DFT results

Compound & Symmetry & Functional & Volume per atom [Å³ per atom] & experimental value \\
\hline
monoclinic BiZr₃Te & P2₁/m, #11 & r²SCAN+rVV10 & 24.6 & - \\
orthorhombic Pd₆Li₅Ge & Cmmm, #65 & r2SCAN & 13.1 & - \\
rhombohedral TiCaN₂ & R3̄m, #166 & r2SCAN & 11.5 & TiCaN2 (Pmmn): volume 13.41 Å³/atom (293 K, diffraction) \\
hexagonal Zn₆Ca₂Ge₃ & P6̄2m, #189 & r2SCAN & 18.6 & - \\
Ca2Ga3Al5 & P-4m2 & r2SCAN & 20.3 & - \\
tetragonal AuPt₄Sc₅ & P4/mmm, #123 & r2SCAN & 18.0 & - \\
triclinic Ca₂Cr(PO₄)₂·2H₂O & P1̄, #2 & r²SCAN+U & 10.2 & - \\
SrAgCu2F8 & I-4 & r2SCAN & 12.9 & - \\
Y4CoAl & C2/c & r2SCAN & 26.4 & - \\
orthorhombic GaY₆Si₂ & Immm, #71 & r2SCAN & 25.8 & - \\
monoclinic Tl₂SbCl₅ & C2, #5 & r²SCAN+rVV10 & 34.5 & - \\
tetragonal Zn₂PCl & I4̄2d, #122 & r2SCAN & 21.9 & - \\
Na2AgInF6 & R3 & r2SCAN & 14.5 & - \\
SrCu5Ge2 & Immm & r2SCAN & 16.1 & - \\
tetragonal CsAt₂ & I4/mmm, #139 & r²SCAN+rVV10 & 55.3 & - \\
PrFe2Ge2 & I4/mmm & r2SCAN & 17.8 & volume 17.33 Å³/atom (diffraction) \\